DFT results

Q: What does rSCAN give for YRu4Si6 (I-42m) (-4.5% uniaxial strain along [110])?
A: The density of states within about 0.4 eV of the Fermi level is 0.341 states/eV per atom.

Q: What does DFT-HSE06 give for β-Lu2Si2O7?
A: The lattice constant a is 6.763 Å, the lattice constant b is 8.872 Å, the lattice constant c is 4.732 Å, the density is 6.198 g/cm³, the mean distance to the nearest neighbour is 1.732 Å and the β of the conventional cell is 102.1 °.
When Lu2Si2O7 (C2/m) is measured, a = 6.762, b = 8.835, c = 4.711 Å (293 K, X-ray diffraction, on the paper's own axes) and the density is 6.23 g/cm³ (thortveitite type, monoclinic).

Q: What does PET-MAD-S 1.6 (machine-learned potential) give for Li (I4/mmm)?
A: The volume is 21 Å³ per atom.
In the lab, Li (Im-3m) shows a volume of 21.05 Å³/atom (20 K, diffraction).

Q: What does DFT-PBEsol give for Au8InSn2 (No. 12) (remark: without LO-TO splitting)?
A: The highest zone-center phonon is 138 cm⁻¹.

Q: What does PET-MAD-S 1.6 (machine-learned potential) give for Ag2CdSiS3Te (No. 8) (+2.4% isotropic strain within the (001) plane)?
A: The energy relative to the unstrained cell is 4.310 meV/atom and the mean in-plane stress, positive in tension is 1.177 GPa.

Task: estimate the DFT-HSE06 result for CaAl2 (R-3m).
Answer: density of states within about 0.2 eV of the Fermi level 0.279 states/eV per atom

Q: What does DFT-PBEsol give for In7NP3As3 (R3m)?
A: The calculated band gap is 0.0 eV.

Task: estimate the vdW-DF2 result for Ti2VNi3 (No. 166) (uniaxial strain ε = +1% along [1-100]).
Answer: density of states within about 0.2 eV of the Fermi level 1.427 states/eV per atom

Task: estimate the MACE-MPA-0 (machine-learned potential) result for Zr3Ge4 (No. 63).
Answer: shear modulus (Hill average) 72.51 GPa, Young's modulus (Hill average) 180.1 GPa, Poisson's ratio (Hill average) 0.242, longitudinal speed of sound in a polycrystal 5.466 km/s, transverse speed of sound in a polycrystal 3.188 km/s and elastic Debye temperature 396.2 K

Q: What does HSE06+D3 give for C4Cl4S3 (No. 2)?
A: The lattice constant a is 7.868 Å, the lattice constant b is 8.060 Å, the lattice constant c is 8.757 Å, the density is 1.910 g/cm³, the mean distance to the nearest neighbour is 1.645 Å and the shortest distance from Cl to its first shell of neighbours is 1.682 Å.

Task: estimate the MN15 result for Cd5ZnS2Te4 (No. 8).
Answer: calculated band gap 2.3 eV

Q: What does r2SCAN+D3(BJ) give for Ta3ReS8 (No. 187) (+4.5% isotropic strain within the (0001) plane)?
A: The volume is 21 Å³ per atom.

Q: What does WC give for TiCo7 (No. 187) (+1.5% isotropic strain within the (0001) plane) (remark: doubtful)?
A: The magnetic moment is 1.1 μB per atom.

Task: estimate the DFT-PBEsol result for CoNi2Al3 (No. 123).
Answer: density of states within about 0.2 eV of the Fermi level 0.504 states/eV per atom, shear modulus (Hill average) 88.48 GPa, Young's modulus (Hill average) 227.9 GPa, elastic constant C11 253.9 GPa, elastic constant C12 135.4 GPa and elastic constant C13 151.8 GPa

Task: estimate the OFR2 result for NbTiSe4 (No. 65).
Answer: density of states within about 0.2 eV of the Fermi level 0.548 states/eV per atom

Q: What does DFT-PBEsol give for NpRh2Ge2 (I4/mmm)?
A: The density of states within about 0.2 eV of the Fermi level is 1.827 states/eV per atom, the spin polarisation near the Fermi level is 75.09 % and the largest spin moment on one atom is 3.631 μB.